First-principles data

| Compound | Symmetry | System | Theory | Result | observed |
|---|---|---|---|---|---|
| fluorite-type PtAl2 | Fm-3m | Si substituting for Al, 1 in 16 | PBE | lattice parameter a 5.931 angstrom; average of the 4 shortest interatomic distances from the doping site 2.513 angstrom; change in cell volume per atom -0.665 % | - |
| alpha-PbO2-type magnesium dihydride | - | - | r²SCAN | lattice parameter a 4.463 angstrom; lattice parameter b 5.388 angstrom; unit-cell edge length c 4.892 angstrom | a = 4.521, b = 5.438, c = 4.934 Å (295 K, powder diffraction, on the paper's own axes) |
| ZnCr<sub>2</sub>O<sub>2</sub>Se<sub>2</sub> | Cm | - | PBEsol | lattice parameter a 11.92 angstrom; lattice parameter b 6.449 angstrom; unit-cell edge length c 6.642 angstrom | - |
| intermetallic Cu<sub>3</sub>Ni<sub>5</sub> | I4/mmm | Cu-site Mn (next to 4 Cu and 8 Ni), 8.33% Mn | PBE | lattice parameter a 5.033 angstrom; unit-cell edge length c 7.119 angstrom; average of the 12 shortest interatomic distances from the doping site 2.520 angstrom; change in cell volume per atom 0.319 % | - |
| molybdenum tetraboride (MoB<sub>4</sub>) | Immm | B-site Cd, 1 in 20 | PBEsol | lattice parameter a 2.988 angstrom; lattice parameter b 5.172 angstrom; unit-cell edge length c 5.786 angstrom; average of the 4 shortest interatomic distances from the doping site 2.273 angstrom; change in cell volume per atom 6.637 % | - |
| HgO | P3221 | N substituting for O, under -0.75% of biaxial strain in the (0001) plane, 1 in 12 | PBE+D3(BJ) | lattice parameter a 3.622 angstrom; unit-cell edge length c 8.857 angstrom; average of the 2 shortest interatomic distances from the doping site 2.078 angstrom; change in cell volume per atom -0.092 % | - |
| Na3As-type trirubidium arsenide | P6<sub>3</sub>/mmc | - | PBE | lattice parameter a 6.174 angstrom; unit-cell edge length c 10.89 angstrom; ρ<sub>calc</sub> 3.062 g/cm³; mean nearest-neighbor separation 3.569 angstrom; minimum distance between any two atoms 3.565 angstrom | a = 6.05 Å (Na3As type) |
| Al<sub>3</sub>V<sub>3</sub>C<sub>4</sub>O<sub>4</sub> | Pm | - | PBE | lattice parameter a 7.555 angstrom; lattice parameter b 3.262 angstrom; unit-cell edge length c 7.828 angstrom; cell angle beta (conventional cell) 115.6 degrees | - |
| Mg<sub>6</sub>SnZnO<sub>8</sub> (magnesium tin zinc oxide) | C2/m | - | PBE | lattice parameter a 10.78 angstrom; lattice parameter b 6.231 angstrom; unit-cell edge length c 5.402 angstrom; cell angle beta (conventional cell) 109.2 degrees | - |
| TaWS2Se2 | P3m1 | Sb substituting for Ta, 1 in 4 | PBE+D3(BJ) | lattice parameter a 3.325 angstrom; unit-cell edge length c 12.42 angstrom; average of the 6 shortest interatomic distances from the doping site 2.676 angstrom; change in cell volume per atom 2.739 % | - |
| GeSi3 | R3m | under +1.5% of biaxial strain in the (0001) plane ({111} on the underlying cubic axes) | PBEsol | lattice parameter a 3.938 angstrom; unit-cell edge length c 18.93 angstrom | - |
| Mo<sub>2</sub>S<sub>2</sub>SeTe | P3m1 | - | rVV10 | lattice parameter a 3.343 angstrom; unit-cell edge length c 13.08 angstrom | - |
| W3MoS5Se3 | Cm | P substituting for S (site 5 of 5), 10% P | PBE+D3(BJ) | lattice parameter a 25.07 angstrom; lattice parameter b 3.209 angstrom; unit-cell edge length c 5.552 angstrom; average of the 3 shortest interatomic distances from the doping site 2.423 angstrom; change in cell volume per atom -0.836 % | - |
| InAlP2 | P3m1 | - | PBEsol | lattice parameter a 4.001 angstrom; unit-cell edge length c 6.579 angstrom | - |
| PdNiSi2 | Pmn21 | Zn substituting for Si (site 2 of 2), 1 in 16 | PBE | lattice parameter a 3.351 angstrom; lattice parameter b 5.476 angstrom; unit-cell edge length c 5.991 angstrom; average of the 8 shortest interatomic distances from the doping site 2.586 angstrom; change in cell volume per atom 0.213 % | - |
| WTaS<sub>3</sub>Se | P3m1 | - | PBE+D3(BJ) | lattice parameter a 3.260 angstrom; unit-cell edge length c 12.17 angstrom | - |
| Ga<sub>5</sub>AlSb<sub>6</sub> (gallium aluminum antimonide) | P3m1 | Ga-site Si (site 4 of 5), 1 in 15 | r²SCAN | lattice parameter a 4.377 angstrom; unit-cell edge length c 21.10 angstrom; average of the 4 shortest interatomic distances from the doping site 2.641 angstrom; change in cell volume per atom 0.853 % | - |
| ordered Sn<sub>0.125</sub>Si<sub>0.375</sub>Ge<sub>0.5</sub> | P3m1 | - | LDA | lattice parameter a 3.967 angstrom; unit-cell edge length c 13.14 angstrom | - |
| YInAlGaO6 | R3 | Mg substituting for In, 1 in 4 | PBEsol | lattice parameter a 5.259 angstrom; unit-cell edge length c 13.27 angstrom; average of the 6 shortest interatomic distances from the doping site 2.159 angstrom; change in cell volume per atom -0.760 % | - |
| Na3Li2ReO6 | C2 | Pb substituting for Na (site 3 of 3), 1 in 9 | PBEsol | lattice parameter a 5.485 angstrom; lattice parameter b 9.497 angstrom; unit-cell edge length c 5.635 angstrom; average of the 6 shortest interatomic distances from the doping site 2.427 angstrom; change in cell volume per atom 3.495 % | - |
| Y<sub>4</sub>AsO<sub>4</sub>Cl | P2/m | - | r²SCAN | lattice parameter a 6.607 angstrom; lattice parameter b 3.839 angstrom; unit-cell edge length c 6.783 angstrom; cell angle beta (conventional cell) 90.81 degrees | - |
| Ru | Fm-3m | Rh substituting for Ru, 1 in 27 | PBEsol | lattice parameter a 3.768 angstrom; average of the 12 shortest interatomic distances from the doping site 2.675 angstrom; change in cell volume per atom 0.022 % | - |
| MoAlB MAB phase | Cmcm | - | r²SCAN | lattice parameter a 3.207 angstrom; lattice parameter b 13.97 angstrom; unit-cell edge length c 3.099 angstrom; ρ<sub>calc</sub> 6.401 g/cm³; mean nearest-neighbor separation 2.156 angstrom; minimum distance between any two atoms 1.813 angstrom | a = 3.212, b = 13.985, c = 3.102 Å (diffraction, on the paper's own axes), density 6.373 g/cm³ |
| PbSiC<sub>2</sub> | P-4m2 | Pb-site Al, 1 in 8 | PBEsol | lattice parameter a 3.324 angstrom; unit-cell edge length c 4.847 angstrom; average of the 4 shortest interatomic distances from the doping site 2.041 angstrom; change in cell volume per atom -2.401 % | - |